DFT results

We ran optB88-vdW on LiAlO2 [P41212] and found that its conduction-band effective mass is 0.48 m_0. We ran revTPSS on BiSnSbSe4 [#160] and found that its DOS near EF (about ±0.2 eV) is 0.389 states/eV per atom. We ran DFT-PBEsol on ordered NiS0.5Se0.5 [#187] (pressure: 1.5 GPa) and found that its change in cell volume is -0.992 %. When HgZnSe2 [P3m1] (-2.4% uniaxial strain along [1-100]) is calculated with PET-OMat-S (machine-learned potential), the volume per atom is 26.9 Å3/atom. We ran GW (G0W0@PBE) on ZrGeO4 [#119] and found that its computed energy gap is 4.83 eV. We ran rSCAN on Y2MgO4 [#139] (remark: doubtful: it includes the strain energy of another functional's geometry) and found that its formation energy from the elements is -3.48 eV/atom. We ran DFT-PBE on Ga2AsSb [Pmc21] (-1% uniaxial strain along [100]) and found that its strain energy per atom is 0.779 meV atom⁻¹ and its longitudinal stress in uniaxial tension (+) or compression (−) is -0.877 GPa. We ran HSE03 on Cr3Ti4N7 [#12] (using the Zr4Cr3N7 cell parameters) (remark: doubtful: a reported test of magnetic order or of stability may not show what is said of it) and found that its net spin moment is 0.48 μ_B/atom. We ran DFT (LDA) on CoNi3Ge2Si2 [Pm] and found that its DOS near EF (about ±0.2 eV) is 0.290 states/eV per atom. We ran DFT-PBE on V2InC [P63/mmc] and found that its volume per atom is 13.4 Å3/atom. In experiments on MoWS2Se2 (alloy, P63/mmc), the optical gap is 1.74 eV (nanostructure, UV-Vis absorbance). We ran PBE+D3(BJ) on MoWS2Se2 [#187] (-0.5% (0001) biaxial strain) and found that its computed energy gap is 0.84 eV. When Al2InBAs4 [#156] is calculated with PET-MAD-S 1.6 (machine-learned potential), the GH is 39.51 GPa, the Young's modulus (Voigt–Reuss–Hill average) is 100.5 GPa, the second-order elastic constant C11 is 121.2 GPa, the second-order elastic constant C12 is 47.59 GPa, the second-order elastic constant C13 is 37.79 GPa and the second-order elastic constant C33 is 177.6 GPa. When SbSe2 [C2/c] is calculated with hybrid DFT (HSE06) (remark: doubtful: the step to a band edge, which was taken from another method's bands, may not hold here), the computed smallest valence-to-conduction band gap at the same k-point is 0.730 eV. We ran PET-OMat-S (machine-learned potential) on PtCoB [#69] (remark: doubtful: it relaxed to a cell whose proportions differ from the given one's by over 8%) and found that its formation energy from the elements is -0.02 eV/atom. As measured, BPS4 (alloy, Ibam) has a band gap of 3.3 eV (UV-vis-NIR spectroscopy). When BPS4 [#23] is calculated with r2SCAN+D3(BJ), the computed smallest valence-to-conduction band gap at the same k-point is 2.412 eV. We ran DFT-PBEsol on ordered Sn0.5Ge0.5 [#160] (+1.6% biaxial strain in (0001), no Poisson relaxation) and found that its DOS near EF (about ±0.2 eV) is 0.125 states/eV per atom, its strain energy per atom is 4.880 meV atom⁻¹ and its mean in-plane stress (negative in compression) is 1.796 GPa. Experimentally, Al2CdSe4 (I-4) has a volume of 25.20 Å³/atom (diffraction). When thiogallate-type Al2CdSe4 is calculated with DFT-PBEsol, the volume per atom is 25.3 Å3/atom. When GaAgSeTe [#160] is calculated with PBE+D3(BJ), the volume per atom is 24.8 Å3/atom. When MgCu2SiO4 [#164] is calculated with DFT-PBEsol (remark: doubtful), the DOS near EF (about ±0.2 eV) is 0.319 states/eV per atom. When V2O5 [#65] (using the Ta2O5 cell parameters) is calculated with LAK, the DOS near EF (about ±0.2 eV) is 0.222 states/eV per atom. We ran DFT (LDA) on ordered Si0.5Ge0.3Sn0.2 [#160] (+2.4% [0001] uniaxial strain) and found that its strain energy per atom is 5.977 meV atom⁻¹ and its longitudinal stress in uniaxial tension (+) or compression (−) is 3.443 GPa. When GaMn3Li2O8 [#166] is calculated with LAK, the DOS near EF (about ±0.4 eV) is 0.244 states/eV per atom, the spin polarization near the Fermi level is -50.80 % and the largest local magnetic moment (spin contribution) is 2.610 μ_B. When unstrained ZnSe (F-43m) is measured, the refractive index is 2.43 (IR window material). When unstrained ZnSe (cubic, F-43m) is measured, the electronic permittivity is 5.9. We ran DFT-PBE on zinc-blende ZnSe (-3% (001) biaxial strain) (remark: doubtful) and found that its average high-frequency dielectric constant is 7.378 and its n∞ (orientational average) is 2.716. When Sn5Ge7 [#5] (-1.5% (010) biaxial strain) is calculated with DFT (r2SCAN), the strain energy per atom is 3.558 meV atom⁻¹ and the mean in-plane stress (negative in compression) is -1.405 GPa.